| Crystal | Symmetry | System | Theory | Remark | Result | experiment |
|---|---|---|---|---|---|---|
| Fe2O8Si2Sr | No. 147 | - | r²SCAN | - | largest on-site spin moment 4.080 Bohr magnetons | - |
| ordered InP0.5As0.5 | No. 115 | - | r²SCAN | - | frequency of the lowest Γ-point optical mode (negative values denote imaginary frequencies) 50.26 1/cm | - |
| Ir3La | No. 166 | - | r²SCAN | - | density of states N(E) averaged over approximately EF ± 0.4 eV 0.821 states/eV per atom | - |
| ordered Al0.5In0.5GaO3 | No. 146 | - | GGA-PBE | doubtful | hole effective mass mh* harmonically averaged over directions 1.615 m_e | - |
| Ga2Al2P3As | Cm | +1.5% uniaxial strain along [001], other dimensions held | GGA-PBE | - | average nearest-neighbor distance ⟨dNN⟩ 2.406 Å; minimum first-shell distance around Ga 2.408 Å; maximum first-shell Ga–neighbour separation r_max 2.475 Å | - |
| Ni5Pt | No. 12 | - | GGA-PBEsol | doubtful: it includes the strain energy of another functional's geometry | ΔEf -0.01 eV per atom | - |
| rutile stannic oxide | No. 136 | -3% axial strain in the [001] direction | GGA-PBEsol | doubtful | strain energy 11.13 meV atom⁻¹ | - |
| Ni | Fm-3m | - | GGA-PBE | - | volume per atom 10.9 Å³ per atom | volume 10.94 Å³/atom (293 K, diffraction) |